Calculated properties

Formula, Symmetry, Case, experiment, Method, Remark, Result
orthorhombic Ba3Cu, "Cmcm, No. 63", -, -, r²SCAN+rVV10, -, magnetic moment 0.0 μ_B/atom
tetragonal lanthanum oxide fluoride, -, "F_O defect, in the growth that favours it most", -, r²SCAN with HSE06 band edges, further charges may be stable, formation energy for E_F in the middle of the band gap -1.50 eV
monoclinic Ba4RhCl3, "P2/c, No. 13", -, -, r²SCAN+rVV10, -, E_f -1.7 eV per atom
CsAgHgS2, Cmme, -, -, r²SCAN+rVV10, -, V_zz at the Hg nucleus 7.12 ×10²¹ V/m²; asymmetry parameter of the electric field gradient at Hg 0.57; magnitude of the Hg quadrupole coupling constant 66.7 MHz; highest nuclear quadrupole resonance frequency of mercury 35.1 MHz
tetragonal LaIrAuGe2, "P4/nmm, No. 129", 197Au Mössbauer spectrum, -, r2SCAN, -, gold quadrupole splitting Δ -0.59 mm/s; V_zz at the Au nucleus -5.54 ×10²¹ V/m²; asymmetry parameter of the electric field gradient at Au 0.00
tetragonal Sr2Rh3PdSn4, "P-4m2, No. 115", -, -, r2SCAN, -, A^U 1.0
WSe2, P63mc, electrons, -, r²SCAN with spin–orbit coupling, "The undoped crystal's own electrons and holes change the coefficient by 10 μV/K or more up to 10¹⁸ per cm³ at 900 K, and the second set's often at heavier doping and lower temperature too. Those values hang on the gap, and on giving electrons and holes the same relaxation time. r2SCAN usually makes a gap too narrow. HSE06 gives these bands a gap of 1.46 eV", "(PF/τ)_max (300 K, abs(S) ≥ 100 μV/K) 14 ×10¹⁰ W/(m K² s)"
rhombohedral Fe3Pt, "R-3m, No. 166", -, -, r²SCAN with spin–orbit coupling, -, local orbital moment on Fe for spin quantisation along the c axis 0.065 μ_B; m_orb(Fe) for M ∥ a 0.061 μ_B; m_orb(Pt) for M ∥ a 0.088 μ_B
monoclinic Cu2CdGeSe2S2, "C2, No. 5", -, -, r2SCAN, -, "RMS atomic displacement (Ge, a axis, 298 K) 0.089 Å; root-mean-square displacement of germanium atoms along b at 298 K 0.092 Å; √⟨u_c²⟩ of Ge at 298 K 0.092 Å; RMS atomic displacement (Se, a axis, 298 K) 0.105 Å; root-mean-square displacement of selenium atoms along b at 298 K 0.102 Å; √⟨u_c²⟩ of Se at 298 K 0.100 Å"
akimotoite (magnesium metasilicate), -, "Ni_Mg defect, in the growth that favours it most", -, r²SCAN with HSE06 band edges, -, formation energy for E_F in the middle of the band gap 0.01 eV
monoclinic Pd3Pt2Ga2, "C2/m, No. 12", -, -, r2SCAN, -, V_zz at the Pt nucleus 11.3 ×10²¹ V/m²; asymmetry parameter of the electric field gradient at Pt 0.14
Sc4Co3Pt, R-3m, -, -, r²SCAN with spin–orbit coupling, -, anisotropy constant K 1.96 MJ/m³; anisotropy energy E_ani 0.53 meV per magnetic atom
P21/c Pd7Se2(10-1) on Pm-3m CsPbF3(100), -, -, -, r²SCAN+rVV10 with HSE06 band edges, this method failed a lab check: a barrier's change between two metals on one substrate, n-SBH 1.93 eV
tetragonal MnCuAu2, "I4/mmm, No. 139", 197Au Mössbauer spectrum, -, r2SCAN, -, gold quadrupole splitting Δ 0.38 mm/s; V_zz at the Au nucleus 3.62 ×10²¹ V/m²; asymmetry parameter of the electric field gradient at Au 0.06
monoclinic Ti2O2F3, "Cc, No. 9", -, -, r²SCAN+U shifted to the HSE06 gap, -, long-wavelength birefringence 0.290; double refraction for 589 nm light 0.329
MoSi2N4 on PtSe2, -, -, -, r²SCAN+rVV10, -, dipole-induced potential step at the interface -0.183 eV
rhombohedral FeTi3Te6, "R-3, No. 148", -, -, r²SCAN with spin–orbit coupling, -, local orbital moment on Te for spin quantisation along the c axis 0.005 μ_B; m_orb(Fe) for M ∥ a 0.099 μ_B; m_orb(Te) for M ∥ a 0.008 μ_B
ilmenite lithium metaniobate, -, "Ti_Nb defect, in the growth that favours it most", -, r²SCAN with HSE06 band edges, -, formation energy for E_F in the middle of the band gap 0.51 eV
monoclinic Cu3TiO4, "C2/m, No. 12", -, -, r²SCAN+U, -, energy above the ground-state hull 35 meV atom⁻¹
Pm-3m LuPd(110) on R32 Ni3S2(01-12), -, -, -, r²SCAN+rVV10, -, work of interfacial separation 2.52 J/m^2; CPD -1.68 eV
tetragonal Cd5OS4, "I-4m2, No. 119", "Vac_Cd defect, site 4e at 0 0 0.22, in the growth that favours it most", -, r²SCAN with HSE06 band edges, further charges may be stable, formation energy at the VBM for charge state -1 4.21 eV
LuMn6Ge6, P6/mmm, -, -, r²SCAN with spin–orbit coupling, -, local orbital moment on Mn for spin quantisation along the c axis 0.022 μ_B; m_orb(Mn) for M ∥ a 0.019 μ_B
PtAu2Zn2, Cmmm, -, -, r2SCAN, -, V_zz at the Pt nucleus -15.0 ×10²¹ V/m²; asymmetry parameter of the electric field gradient at Pt 0.96; V_zz at the Au nucleus -10.5 ×10²¹ V/m²; asymmetry parameter of the electric field gradient at Au 0.77; magnitude of the Au quadrupole coupling constant 139 MHz; highest nuclear quadrupole resonance frequency of gold 76.4 MHz
hexagonal Zr3AuAl3Si2, "P-62m, No. 189", -, -, r2SCAN, -, asymmetry parameter of the electric field gradient at Zr 0.11; V_zz at the Au nucleus -2.74 ×10²¹ V/m²; asymmetry parameter of the electric field gradient at Au 0.00
Tl2AgVCl6, C2/m, -, -, r²SCAN with spin–orbit coupling, -, anisotropy constant K 0.044 MJ/m³; anisotropy energy E_ani 0.072 meV per magnetic atom
β-indium(II) selenide, "P6_3/mmc, No. 194", valence-band holes, -, r²SCAN with spin–orbit coupling, "The undoped crystal's own electrons and holes change the coefficient by 10 μV/K or more up to 10¹⁸ per cm³ at 900 K, and the second set's often at heavier doping and lower temperature too. Those values hang on the gap, and on giving electrons and holes the same relaxation time. r2SCAN usually makes a gap too narrow. HSE06 gives these bands a gap of 1.18 eV", thermopower S with 1e+21 carriers/cm³ at 900 K 59 μV/K
MnAuBr4, P-1, -, -, r²SCAN+U+rVV10 shifted to the HSE06 gap, -, "long-wavelength limit of the optical refractive index n_∞ 2.69; ε_∞ 7.49; real part of the complex refractive index at 589 nm 2.37; long-wavelength birefringence 1.197; double refraction for 589 nm light 0.449; E_onset (direct absorption, α = 1/μm) 1.09 eV"
monoclinic CuNb3O8, "P2_1/c, No. 14", on the r2SCAN structure, "smallest direct gap = 1.45 eV (powder, optical absorption edge)", G₀W₀@r²SCAN, -, computed E_g (direct) 1.29 eV
Y4RhBi, P21/m, -, -, r2SCAN, -, C66 9.4 GPa; C25 -1.5 GPa
hexagonal KAs4O6(N3), "P6/mmm, No. 191", conduction-band electrons, -, r²SCAN with spin–orbit coupling, -, max. power factor/τ (T = 300 K) 4.4 ×10¹⁰ W/(m K² s)
β-oxovanadium(IV) sulfate, "Pnma, No. 62", at 600 K, -, r²SCAN+U, -, a-axis lattice thermal conductivity of a single 100 nm grain 2.6 W/m·K; b-axis lattice thermal conductivity of a single 100 nm grain 2.9 W/m·K; intragrain lattice thermal conductivity along c for a grain size of 100 nm 1.5 W/m·K
orthorhombic Mg2InSbN4, "Pmn2_1, No. 31", valence-band holes, -, HSE06 with spin–orbit coupling, -, max. power factor/τ (T = 300 K) 13 ×10¹⁰ W/(m K² s); max. power factor/τ (T = 600 K) 32 ×10¹⁰ W/(m K² s); max. power factor/τ (T = 900 K) 45 ×10¹⁰ W/(m K² s)